formula  symmetry  case  theory  volume [Å³ per atom]  measured
Na<sub>2</sub>YBiTe<sub>4</sub>  P2/m  -  PET-MAD-S 1.6 (machine-learned potential)  32.4  -
2H-BaNiO3  P63/mmc  -  rev-vdW-DF2  13.5  volume 13.20 Å³/atom (diffraction)
Ba<sub>2</sub>TaO<sub>4</sub>  I4/mmm  at 4 GPa  r2SCAN  15.5  -
Sb<sub>4</sub>SeTe<sub>5</sub>  C2/m  -  r2SCAN+D4  32.2  -
Ge<sub>2</sub>SSe  R-3m  -  SCAN+rVV10  20.6  -
TaCo<sub>2</sub>Al  Fm-3m  -0.75% biaxial strain in the (001) plane  r2SCAN+rVV10  12.8  -
ScAlN<sub>2</sub>  R-3m  -1.6% uniaxial strain along [11-20]  PBEsol  9.6  -
RbLi2SbBr6  R-3  -  optB88-vdW  32.7  -
SiSe<sub>2</sub>  P-3m1  -  rVV10  22.3  SiSe2 (Ibam): volume 28.28 Å³/atom (diffraction)
ZrHfZn<sub>4</sub>  F-43m  -  HSE06  16.8  -
Ba<sub>2</sub>SiO<sub>4</sub>  Fddd  -  SCAN+rVV10  17.2  Ba2SiO4 (Pnma): volume 15.84 Å³/atom (diffraction)
BaLa<sub>2</sub>O<sub>4</sub>  Cmcm  -  PET-MAD-S 1.6 (machine-learned potential)  18.3  -